DFT results

Compound, Space group, System, expt., Method, Remark, Atomic volume [Å³ per atom]
AlBLa3, "Pm-3m, no. 221", -, -, MS2, -, 29
Ga3InAs3Sb, Cm, -, -, PBE+D3(BJ), doubtful: the cell isn't fully relaxed, 26
CuIn, "Pm-3m, no. 221", -, -, GGA-PBEsol, -, 17
GeSi5N8, Pm, -, -, MACE-MPA-0+D3(BJ) (machine-learned potential), -, 11
F3FeK, "P4/mmm, no. 123", at 1.5 GPa, F3FeK (Pm-3m) at ambient pressure: volume 13.98 Å³/atom (diffraction), r²SCAN, -, 13
PdAuSn8, C222, +3% uniaxial strain along [010], -, DFT-LDA, -, 24
O4TiZr, "Cm, no. 8", -0.8% [010] uniaxial strain, -, rigid-ion Morse (force field), -, 14
HfO6Sr2Ti, "P4/mmm, no. 123", -, -, GGA-PBEsol, -, 13
Al6NbTi, "C2/m, no. 12", -, -, r²SCAN, -, 16
AlInPSb, "Pmm2, no. 25", "(001) biaxial strain, ε = +1%", -, GGA-PBE, -, 28
CdGa2O4, "Cc, no. 9", -, -, GGA-PBE, -, 14
Sn4Ge9Si3, P3m1, +3% uniaxial strain along [0001], -, PET-OMAD-S (machine-learned potential), -, 25
cubic Laves phase Al2Sc, -, "(001) biaxial strain, ε = +3%", -, r²SCAN, -, 19
F2MgN2Sc2, "F-43m, no. 216", -, -, SevenNet-0 (machine-learned potential), -, 14
MoP3TaV, "P-6, no. 174", -, -, PET-OMAD-S (machine-learned potential), -, 14
Ga2AlPSb2, P3m1, +0.75% biaxial strain in the (0001) plane, -, PET-MAD-S 1.6 (machine-learned potential), -, 26
Hg2S3SeZn2, "P3m1, no. 156", -, -, Stillinger-Weber (force field), -, 23
PdRuSi2, "P21/m, no. 11", "(001) biaxial strain, ε = +2%", -, GGA-PBE, -, 15
Al2HfO6Sr, "R32, no. 155", -, -, optB88-vdW, -, 10
perovskite CdCsF3, -, "(001) biaxial strain, ε = -2%", -, r²SCAN, -, 18
BiNbO6Pb2, "Pmm2, no. 25", -, -, MS2, -, 17
FeNdNi4, "P-6m2, no. 187", -, -, CHGNet 0.3.0 (machine-learned potential), -, 14
LiNa3O6V2, "C2/c, no. 15", -, -, PBE+U, -, 11
GeO4Sn, "I41/a, no. 88", -, -, GGA-PBE, -, 11
NbO8Ti3, "Pmm2, no. 25", "(100) biaxial strain, ε = +4.5%", -, GGA-PBEsol, -, 18
Eu3O4Sr, "Pm-3m, no. 221", -, -, PET-OMat-S (machine-learned potential), -, 17
KLa2TaO6, P4mm, -, -, GGA-PBE, -, 16
GeMoSi, "I4mm, no. 107", "(001) biaxial strain, ε = +1.5%", -, PET-OMAD-S (machine-learned potential), -, 14
CuNiV, "Imm2, no. 44", +1.5% [001] uniaxial strain, -, PET-OMat-S (machine-learned potential), -, 12
LaLi4Rb, "P6/mmm, no. 191", -1% [0001] uniaxial strain, -, r²SCAN+rVV10, -, 37
Al2AsGaSb2, "P3m1, no. 156", "(10-10) biaxial strain, ε = +3%", -, PET-OMAD-S (machine-learned potential), -, 28
Hf3ZrSe8, Amm2, -, -, GGA-PBEsol, -, 23